Calculated properties

orthorhombic iridium monosilicide; BLYP; magnetic moment per atom: 0.00 μB/atom
Nb2Tl4S11 (space group P-1); r2SCAN+rVV10; formation energy: -0.66 eV/atom
rhodochrosite (manganese carbonate); B3LYP; compression modulus: 103 GPa; vs measured: bulk modulus = 107 GPa
yttrium platinum antimonide (YPtSb) (space group F-43m); B3LYP; atomic volume: 24.7 Å³ per atom; vs measured: volume = 23.05 Å³/atom (diffraction)
CaCl2-type CaBr2 (space group Pnnm); PBE0; lattice parameter a: 6.642 Å; unit-cell parameter b: 6.953 Å; length of lattice vector c: 4.373 Å; vs measured: a = 6.584, b = 6.871, c = 4.342 Å (diffraction, on the paper's own axes)
SbSBr (space group Pnma); vdW-DF3-opt2; atomic volume: 26.4 Å³ per atom; vs measured: volume = 26.01 Å³/atom (diffraction)
BGSe (BaGa4Se7) (space group Pc); DFT-HSE06; atomic volume: 27.1 Å³ per atom; vs measured: volume = 26.01 Å³/atom (93 K, diffraction)
Ru2Si3 (space group Pbcn); DFT-HSE06; formation energy: -0.81 eV/atom